Simulation summary

Within PBEsol, tetragonal ScYP$_2$O$_8$ (No. 119) is found to have a volume of 11.2 Å³ per atom. Within PBEsol, AlB2-type ScB$_2$ is found to have a volume of 9.9 Å³ per atom. Experiment gives ScB2 (P6/mmm) a volume of 10.08 Å³/atom (diffraction). Within PET-MAD-S 1.6 (machine-learned potential), Ga3AlSb4 (P-43m) is found to have a volume of 29.1 Å³ per atom. Within PBEsol, trigonal Mg$_3$Sb$_2$ (No. 164) ((0001) biaxial strain, ε = +1.5%) is found to have a volume of 26.4 Å³ per atom. As measured, unstrained Mg3Sb2 (P-3m1) has a volume of 26.18 Å³/atom (diffraction). rock-salt LiCl (Fm-3m) (at 5 GPa) was studied in PBE, where its volume equals 15.1 Å³ per atom. When LiCl (Fm-3m) at ambient pressure is measured, the volume is 17.00 Å³/atom (diffraction). tetragonal ZrTa$_2$C$_3$ (No. 139) was studied in rSCAN, where its volume equals 11.7 Å³ per atom. AlN (uniaxially strained by -0.75% along [11-20]) was studied in TPSS, where its volume equals 10.5 Å³ per atom. In experiments on unstrained AlN (P63mc), the volume is 10.43 Å³/atom (diffraction). rhombohedral MgGeN$_2$ (No. 160) was studied in LDA, where its volume equals 11.8 Å³ per atom. rhombohedral CdK$_4$As$_2$ (No. 166) was studied in r²SCAN, where its volume equals 38.4 Å³ per atom. As measured, it has a volume of 38.42 Å³/atom (diffraction). delafossite RhCuO$_2$ was studied in PBEsol, where its volume equals 11.5 Å³ per atom. As measured, it has a volume of 11.71 Å³/atom (diffraction). hexagonal ordered Si$_{0.5}$Sn$_{0.5}$ (No. 186) ((0001) biaxial strain, ε = +2.25%) was studied in LDA, where its volume equals 26.8 Å³ per atom. Within MS2, tetragonal ordered Sc$_{0.25}$Ga$_{0.25}$Al$_{0.5}$N (No. 99) is found to have a volume of 9.5 Å³ per atom. Within PET-OMAD-S (machine-learned potential), cubic K$_4$HF$_3$ (No. 221) is found to have a volume of 19.2 Å³ per atom. Within PET-OMat-S (machine-learned potential), trigonal GaSrSiH (No. 156) ((0001) biaxial strain, ε = +2.4%) is found to have a volume of 19.6 Å³ per atom. Measurements on unstrained GaSrSiH (P3m1) find a volume of 19.00 Å³/atom (diffraction). tetragonal AgCo$_2$Al (No. 123) was studied in LDA, where its volume equals 12.2 Å³ per atom. AlBP2 (R3m) (-1% uniaxial strain along [11-20]) was studied in PET-OMat-S (machine-learned potential), where its volume equals 16.1 Å³ per atom.